Compound  Symmetry  Case  Method  Remark  Result  measured
Mn4InAlB4  Cmmm  -  PET-OMat-S (machine-learned potential)  doubtful: it relaxed to a cell whose proportions differ from the given one's by over 8%  bulk modulus 187 GPa  -
Li5TiNAs2  P4/mmm  -  GGA-PBEsol  -  computed VBM–CBM gap 0.00 eV  -
TiIr2PtSi4  Pm  -3% uniaxial strain along [010], other dimensions held  GGA-PBEsol  -  mean density of states in a window of roughly ±0.2 eV centred on E_F 0.472 states/eV per atom; strain-induced change in total energy 12.74 meV atom⁻¹; tension-positive uniaxial stress -9.228 GPa  -
Th2N2BrCl  P21/m  +1.5% biaxial strain in the (001) plane  MACE-MPA-0 (machine-learned potential)  -  cell volume per atom 21.1 Å³/atom  -
FePS3  C2/m  +1.5% biaxial strain in the (001) plane  DFT-LDA  -  magnetic moment per atom 0.80 μB/atom  -
Fe2PtPd  Pmmm  -  MACE-MPA-0 (machine-learned potential)  without LO-TO splitting  highest Γ-point phonon frequency 203 cm^-1  -
WMoO6  I4/mmm  +0.75% biaxial strain in the (100) plane  GGA-PBEsol  -  cell length c 15.33 Å; calculated density 5.638 g/cm³; ⟨d_NN⟩ 1.876 Å; shortest W–neighbor distance in the first coordination shell 1.852 Å; longest W–neighbour distance in the first coordination sphere 1.942 Å; strain perpendicular to the (100) plane -0.585 %  -
Sn2Si4CGe5  Cm  at 6 GPa  GGA-PBE  -  cell volume per atom 20.5 Å³/atom  -
wurtzite CdTe  P6_3mc  -  PET-OMat-S (machine-learned potential)  -  bulk modulus 32 GPa  CdTe (cubic, F-43m): bulk modulus = 42.4 GPa (298 K)
MgZnGe2O6  Pmc21  -  revPBE  doubtful: it includes the strain energy of another functional's geometry  E_f -1.56 eV/atom  -
CsLiAu2Cl6  I-4m2  -  SevenNet-0 (machine-learned potential)  -  cell volume per atom 30.6 Å³/atom  -
CoRuGeSi  P4mm  -  MS2  doubtful: it includes the strain energy of another functional's geometry  E_f -0.15 eV/atom  -
SiPCl  P1  -1.6% uniaxial strain along [001]  GLLB-SC  doubtful  CBM effective mass 0.99 m0  -
BaMnSb2  I4/mmm  at 3 GPa  WC  -  largest on-site spin moment 3.713 μB  BaMnSb2 (I4/mmm): ordered moment = 3.95 μB (for Mn, at 4 K, by neutron diffraction, on a single crystal)
BiFeO3  R3c  +2% biaxial strain in the (10-10) plane, other dimensions held  DFT-LDA  -  ⟨d_NN⟩ 2.009 Å; shortest O–neighbor distance in the first coordination shell 1.919 Å; longest O–neighbour distance in the first coordination sphere 1.979 Å  -
YAl2Si2  P-3m1  -  PW91  -  mean density of states in a window of roughly ±0.2 eV centred on E_F 0.333 states/eV per atom  -
ordered Sc0.875In0.125N  P2/m  -  HSEsol  -  computed VBM–CBM gap 1.36 eV  -
CdZn2PAs  P4mm  -  GGA-PBE  -  E_f -0.01 eV/atom  -
GaAlN2  Cm  +1% uniaxial strain along [010], other dimensions held  HSE06@PBE  -  computed smallest direct gap 4.230 eV  -
CsCl-type RhAl  -  -  SevenNet-l3i5 (machine-learned potential)  -  longitudinal sound speed in the polycrystalline material 5.766 km s⁻¹; transverse acoustic velocity v_T in polycrystalline form 2.468 km s⁻¹; elastic-constant Debye temperature T_D 348.1 K  -
LiCrRu2  Fm-3m  -  GGA-PBEsol  -  C44 91.31 GPa; Poisson's ratio (Hill) 0.336; longitudinal sound speed in the polycrystalline material 6.199 km s⁻¹; transverse acoustic velocity v_T in polycrystalline form 3.083 km s⁻¹; elastic-constant Debye temperature T_D 449.5 K  -
LiNbO3-type ZnGeO3  R3c  -  GGA-PBEsol  -  directional harmonic mean hole mass ⟨1/m_h*⟩⁻¹ 2.474 m0  -
stishovite (SiO2)  -  +2.4% uniaxial strain along [110]  HSE06@PBE  -  computed smallest direct gap 6.935 eV  unstrained SiO2 (P42/mnm): optical gap = 8.75 eV (single crystal, 290 K, optical absorption threshold)
La2GaYO6  R-3  -  GGA-PBE  -  directional harmonic mean hole mass ⟨1/m_h*⟩⁻¹ 1.316 m0  -
Mg5Zn2O7  R-3m  -1.5% uniaxial strain along [11-20]  GGA-PBEsol  -  CBM effective mass 0.33 m0  -
Co2NI  P3m1  -  GGA-PBEsol  doubtful  mean density of states in a window of roughly ±0.2 eV centred on E_F 1.118 states/eV per atom; largest on-site spin moment 0.930 μB  -
Au3CdSn  P3m1  -  SevenNet-0 (machine-learned potential)  -  lowest optical phonon frequency at Γ (imaginary shown as negative) 23.32 cm^-1  -
ZnSe2O5  C2/c  on the lattice of CdSe2O5  PBE+D3(BJ)  -  CBM effective mass 0.92 m0  -
HfNbTi2O8  P422  -2.4% biaxial strain in the (100) plane  GGA-PBEsol  -  cell length c 4.722 Å  -
Sb2Se3  -  freestanding sheet  LAK  -  VBM depth below vacuum 5.29 eV  -
3C-GaP  -  -2% uniaxial strain along [110]  PBE0@PBE  -  computed smallest direct gap 3.403 eV  unstrained GaP (F-43m): smallest direct gap = 2.78 eV (298 K, at zone centre)
MoSeS  P-3m1  -  HSE06@PBE  -  computed VBM–CBM gap 1.06 eV  MoSeS (P3m1): band gap = 1.96 eV (film, 1 layer, 13 K, scanning tunnelling spectroscopy)